DFT results

| Formula | Symmetry | Functional | Result | measured |
|---|---|---|---|---|
| ScCuSe2 | P3m1, #156 | r2SCAN+rVV10 | atomic volume 20.6 Å3/atom | - |
| Ta2HfNiO8 | Cm, #8 | PBE | magnetic moment 0.00 μB/atom | - |
| NbNaN2 | R-3m, #166 | the RPA on formation and cohesion (on PBE's orbitals) | RPA formation energy -0.82 eV atom⁻¹; atomisation energy per atom within the random phase approximation (RPA) 5.18 eV atom⁻¹ | - |
| TiNi8Ga | P4/m | r2SCAN+rVV10 | ΔEf -0.23 eV atom⁻¹ | - |
| CrPdKF6 | R3, #146 | r2SCAN+U | ΔEf -2.51 eV atom⁻¹ | - |
| TiYF6 | Immm, #71 | r2SCAN+U | magnetic moment 0.12 μB/atom | - |
| Li2ScInBr6 | Cmc21 | HSE06 | computed minimum direct energy gap 2.37 eV | - |
| VInO4 | I-4, #82 | r2SCAN | theoretical density 2.80 g cm⁻³; signed distance to the hull of all other phases (positive above) 168 meV/atom; E_coh 5.19 eV atom⁻¹ | VInO4 (phase not stated): density 4.61 g/cm³ (crystalline phase) |
| Tl2Cs3Cl9 | R-3c, #167 | r2SCAN+rVV10 | computed minimum direct energy gap 2.61 eV | - |
| Gd2O5C | Cmcm, #63 | r2SCAN | magnetic moment 0.00 μB/atom | - |
| BiSb3Te6 | R3m, #160 | HSE06 | computed Eg 0.59 eV | BiSb3Te6 (alloy, R-3m): band gap 0.17 eV (FTIR absorption edge) |
| TiO2 | I4/m, #87 | PBE | ΔEf -3.02 eV atom⁻¹ | TiO2 (TiO2 type): formation enthalpy -945 kJ/mol |
| ZnCu2GeS4 | P-42m, #111 | r2SCAN | ΔEf -0.55 eV atom⁻¹ | - |
| perovskite VRbF3 | - | r2SCAN | atomic volume 14.6 Å3/atom | volume 14.63 Å³/atom (diffraction) |
| CaAuI | P4/nmm | vdW-DF-cx | ΔEf -1.05 eV atom⁻¹ | - |
| In2BaSiS6 | Cc, #9 | HSE06 | computed minimum direct energy gap 3.41 eV | - |